DFT results

| crystal | space group | case | method | remark | result | measured |
|---|---|---|---|---|---|---|
| cotunnite-type CaH$_{2}$ | - | -2.4% biaxial strain in the (010) plane | DFT-PBE | - | lowest q = 0 optical phonon frequency ν$_{opt}$ (minus sign if imaginary) 122.3 cm^-1; ε$_{∞}$ (isotropic average) 4.524; long-wavelength index of refraction (isotropic average) 2.127 | - |
| AuIn2 | P-3m1 | - | DFT-PBEsol | without LO-TO splitting | highest phonon wavenumber at q = 0 (without LO–TO splitting) 144 cm^-1 | - |
| Ag$_{5}$CuSn$_{2}$ | No. 25 | +1.5% biaxial strain in the (001) plane | DFT-PBEsol | - | length of lattice vector a 4.782 Å; unit-cell parameter b 5.910 Å; length of lattice vector c 5.018 Å; crystal density 9.839 g cm⁻³; mean nearest-neighbour distance 2.862 Å; shortest Ag–neighbor distance in the first coordination shell 2.852 Å | - |
| PdTaNbS$_{6}$ | - | atomically thin sheet, +3% biaxial strain in its plane | MACE-MPA-0 (machine-learned potential) | - | energy relative to the unstrained structure 24.14 meV/atom; mean in-plane 2D stress (positive = tensile) 3.661 N/m | - |
| Ga$_{3}$AsSb$_{2}$ | No. 156 | +3% biaxial strain in the (0001) plane, other dimensions held | CHGNet 0.3.0 (machine-learned potential) | - | energy relative to the unstrained structure 10.76 meV/atom; mean in-plane stress σ$_{∥}$ (positive = tensile) 2.083 GPa | - |
| anatase-type ZrO$_{2}$ | - | - | rigid-ion Morse (force field) | - | V/N 14.2 A^3/atom | ZrO2 (P21/c): volume = 11.74 Å³/atom (diffraction) |
| In$_{2}$GaAs$_{3}$ | No. 44 | - | DFT-PBE | without LO-TO splitting | highest phonon wavenumber at q = 0 (without LO–TO splitting) 235 cm^-1 | - |
| MnFe$_{2}$Pd$_{4}$Ni$_{5}$ | No. 25 | +1.2% biaxial strain in the (100) plane | DFT-PBEsol | - | V/N 12.4 A^3/atom | - |
| InSe | - | atomically thin sheet | PBE+D4 | - | hole effective mass (harmonic mean over directions) 3.461 m₀ | - |
| K$_{2}$ZrWS$_{6}$ | No. 123 | - | PET-MAD-S 1.6 (machine-learned potential) | - | lowest q = 0 optical phonon frequency ν$_{opt}$ (minus sign if imaginary) -150.0 cm^-1 | - |
| TiTaCo6 | P4/mmm | +3% biaxial strain in the (100) plane | DFT-PBE | - | V/N 12.2 A^3/atom | - |
| Zn$_{2}$NBr | No. 156 | - | PBE+rVV10L | without LO-TO splitting | highest phonon wavenumber at q = 0 (without LO–TO splitting) 576 cm^-1 | - |